* strontium peroxide [C2/c, #15]: PET-OMAD-S+D3(BJ) (machine-learned potential) κl,avg (300 K) 5.307 W/m-K, directionally averaged lattice thermal conductivity at 300 K without isotope scattering 5.318 W/m-K
* MnGaO3 [P63/mmc]: DFT-LDA DOS near EF (about ±0.2 eV) 0.255 states/eV per atom, spin polarization near the Fermi level 99.98 %, highest spin moment of any atom 3.722 μB
* Ba2SrNiO4 [C2/c, #15]: hybrid DFT (HSE06) density 5.763 g cm⁻³, average distance from each atom to its closest neighbor 2.245 Å, unit-cell edge length a 11.66 Å, length of lattice vector b 7.662 Å, unit cell dimension c 7.110 Å, conventional unit-cell parameter β 118.4 deg
* CaNi4O8 [R-3m, #166], uniaxial [0001] strain of -1.5%, laterally clamped: PBEsol+SOC net magnetization 0.14 μB per atom
* TiTa2Mo [F-43m, #216], constrained to the TiV2Mo lattice: AM05 DOS near EF (about ±0.2 eV) 1.205 states/eV per atom, mean carrier speed at the Fermi energy 5.424 10⁵ m/s
* MgCu4In [F-43m, #216]: DFT (r2SCAN) E_form -0.12 eV atom⁻¹
* CaZn5Te6 [P-31m]: PET-OMat-S (machine-learned potential) mean atomic volume 25.8 Å³/atom
* HfMo4 [R-3m]: hybrid DFT (HSE06) mean atomic volume 16.3 Å³/atom
* cobalt monoboride [Cmcm, #63]: PET-OMAD-S (machine-learned potential) Hill-averaged shear modulus GH 141.8 GPa, VRH-averaged elastic modulus E 368.8 GPa, Poisson's ratio νH in the Hill approximation 0.301, vL (polycrystal) 8.054 km s⁻¹, isotropic aggregate VS 4.300 km s⁻¹, elastic-constant Debye temperature TD 728.9 K [measured: CoB (Pnma): Debye temperature 696 K (calorimetric, low-temperature specific heat)]
* bcc vanadium, +1.5% uniaxial deformation along [111]: AM05 mean atomic volume 13.0 Å³/atom [measured: unstrained V (Im-3m): volume 13.82 Å³/atom (diffraction)]
* MoRu3Al2 [P4/mmm, #123]: DFT (r2SCAN) E_form -0.52 eV atom⁻¹
* MgZnHgO3 [P2/m, #10], +2% uniaxial deformation along [001]: DFT (r2SCAN) mean atomic volume 11.9 Å³/atom
* RaPdI6 [R-3m, #166]: optB86b-vdW mean atomic volume 37.9 Å³/atom
* cesium niobate [P4mm, #99]: DFT (PBEsol) static k value 30.9
* boron monoselenide [Fm-3m, #225]: vdW-DF3-opt2 DOS near EF (about ±0.2 eV) 0.267 states/eV per atom, mean carrier speed at the Fermi energy 14.30 10⁵ m/s
* Ca4Mg [I4/m, #87]: PET-OMAD-S (machine-learned potential) E_form -0.02 eV atom⁻¹
* La3Y3Al2C2 [Fmmm, #69]: DFT (r2SCAN) (remark: doubtful: the cell and its end members may not have kept one structure) alloy formation enthalpy from the Pm-3m parent compounds Y3AlC and La3AlC 40.31 meV atom⁻¹
* IrSbSe [Pmn21, #31]: DFT (r2SCAN) E_form -0.52 eV atom⁻¹
* Ba4SiP [P4/mmm]: DFT (r2SCAN) DOS near EF (about ±0.2 eV) 0.637 states/eV per atom, Drude ħω_p (rms average over x, y and z) 2.004 eV, Drude plasma frequency for light polarized in the basal plane 2.033 eV, intraband plasma frequency ωp (E ∥ c) 1.944 eV, orientationally averaged ρλ figure of merit 37.09 10⁻¹⁶ Ω m², in-plane ρλ product 35.74 10⁻¹⁶ Ω m²
* Li2BaHfO4 [I-42m, #121]: PBEsol+U bulk modulus B0 75 GPa
* Ta2NbMo3 [P4/mmm, #123]: LDA (VWN) DOS near EF (about ±0.4 eV) 0.727 states/eV per atom
* Pb3S2Se [C2/c], -1.6% biaxial strain in the (001) plane: DFT (r2SCAN) (remark: without LO-TO splitting) highest-frequency Γ mode without LO–TO splitting 214 cm-1
* Mg2SnPbS2Se2 [Cm, #8]: hybrid DFT (HSE06) highest Γ-point phonon frequency of the simulation cell 305.4 cm-1, alloy formation enthalpy from the C2/m parent compounds MgPbSSe and MgSnSSe 1.267 meV atom⁻¹
* Mg3Sc2O6 [R3m, #160]: DFT (PBEsol) conduction-band effective mass 0.79 m₀
* TaNbCN [Pmm2, #25]: r2SCAN-L mean atomic volume 11.2 Å³/atom
* B5N3As2 [Imm2, #44], constrained to the B5N3P2 lattice: mBEEF DOS near EF (about ±0.2 eV) 0.031 states/eV per atom
* NiCu3In2 [P-3m1, #164]: DFT (r2SCAN) frequency of the lowest Γ-point optical mode (negative values denote imaginary frequencies) 77.20 cm-1
* MoGeO2 [C2/m, #12], ε_biax = -3% in the (010) plane: DFT-LDA frequency of the lowest Γ-point optical mode (negative values denote imaginary frequencies) 66.06 cm-1
* SrZnSb [P63/mmc, #194]: DFT (PBEsol) DOS near EF (about ±0.2 eV) 0.533 states/eV per atom, Hill-averaged shear modulus GH 27.89 GPa, VRH-averaged elastic modulus E 69.16 GPa, second-order elastic constant C11 92.73 GPa, second-order elastic constant C12 37.48 GPa, second-order elastic constant C13 23.58 GPa
* HgSnZn2Te4 [C2/m, #12]: DFT (r2SCAN) mean atomic volume 26.6 Å³/atom
* Hf5TiSn2 [I4/mmm]: DFT-LDA DOS near EF (about ±0.4 eV) 1.129 states/eV per atom
* InGa2As3 [Imm2, #44]: TASK calculated energy band gap 1.04 eV